Simulation summary

The (100) face of NbAs2 (space group C2/m) (8.1 Å film) was studied in PBE (remark: doubtful: it includes the strain energy of another functional's geometry), where its γ_surf equals 1.38 J m-2.
A sheet of orthorhombic Sb2Se3 (space group Pnma) (1 layer) was studied in rev-vdW-DF2, where its theoretical smallest direct gap equals 0.858 eV. In experiments on bulk Sb2Se3 (orthorhombic, Pnma), the smallest direct gap is 1.17 eV (298 K).
A (10-10) film of VP (about 8 Å thick, with As for the outermost P) was studied in LDA, where its electronic DOS in a window of about ±0.2 eV centered on the Fermi energy equals 1.023 states/eV per atom and its max. atomic spin moment m_s equals 0.000 μ_B.
Ta2C (space group P-31m) was studied in PBE, where its volume equals 13.9 Å3/atom. Measurements on Ta2C (P-3m1) find a volume of 13.77 Å³/atom (293 K, diffraction).